Simulation summary

With HSE03, we obtain for Mg2NiO3 (#164) a highest spin magnetic moment among all atomic sites of 1.728 μB.
Calculations on uranium nitride bromide (#129) with HSE06 hybrid DFT yield a highest spin magnetic moment among all atomic sites of 1.559 μB.
With HSE06 hybrid DFT, we obtain for Ag3UO4 (#139) a highest spin magnetic moment among all atomic sites of 0.821 μB.
Calculations on NaVI3 (P63/mmc) with r2SCAN meta-GGA (remark: not the ground state) yield a highest spin magnetic moment among all atomic sites of 2.784 μB.
Calculations on Na3MnH6 (#148) (-3.6% equibiaxial strain in (11-20), other strain components zero) with HSE06 hybrid DFT yield a highest spin magnetic moment among all atomic sites of 1.705 μB, a strain energy per atom of 7.903 meV/atom and an average in-plane stress (σxx + σyy)/2 (tensile > 0) of -3.365 GPa.
With PBEsol+U, we obtain for BaSrCrTaO6 (#216) (pressure: 4 GPa) (remark: not the ground state) a highest spin magnetic moment among all atomic sites of 2.694 μB.
Calculations on Li3CoO4 (#65) (same cell size and shape as Li3IrO4) with HISS yield a highest spin magnetic moment among all atomic sites of 1.779 μB.
Calculations on WVS2Se2 (#187) with MS-PBEl yield a highest spin magnetic moment among all atomic sites of 1.042 μB.
With HSE06 hybrid DFT, we obtain for CuNiO2 (C2/m) (+0.5% biaxial strain in the (001) plane) (remark: doubtful) a highest spin magnetic moment among all atomic sites of 1.664 μB.
With HSE06+D3(BJ), we obtain for vanadium(III) oxychloride (#12) a highest spin magnetic moment among all atomic sites of 1.611 μB. When VOCl (orthorhombic, Pmmn) is measured, the ordered moment is 1.48 μB (for V, 4 K).
Calculations on brannerite-type manganese metavanadate with PBEsol+U yield a highest spin magnetic moment among all atomic sites of 4.494 μB.
Calculations on MgCuF4 (#14) (same cell size and shape as MgAgF4) with DFT (PBEsol) yield a highest spin magnetic moment among all atomic sites of 0.724 μB.
Calculations on NaFeI4 (#82) with PBEsol+SOC (remark: not the ground state) yield a highest spin magnetic moment among all atomic sites of 3.531 μB and a maximum absolute local orbital moment of 0.122 μB.
Calculations on copper metasilicate (#51) (under biaxial strain of +1% in the (001) plane) with RS-DDH (remark: not the ground state) yield a highest spin magnetic moment among all atomic sites of 0.780 μB.
With HSEsol, we obtain for Ba2MoCuN (#123) (remark: doubtful: the result may have an error that comes from the set-up or the analysis) a highest spin magnetic moment among all atomic sites of 1.338 μB.
Calculations on wolframite-type nickel molybdate (under biaxial strain of +2% in the (010) plane) with HSE12s (remark: not the ground state) yield a highest spin magnetic moment among all atomic sites of 1.811 μB, a strain energy per atom of 7.591 meV/atom and an average in-plane stress (σxx + σyy)/2 (tensile > 0) of 5.666 GPa. Measurements on unstrained NiMoO4 (C2/m) find an ordered moment of 1.45 μB (for Ni, 1.5 K, neutron powder diffraction).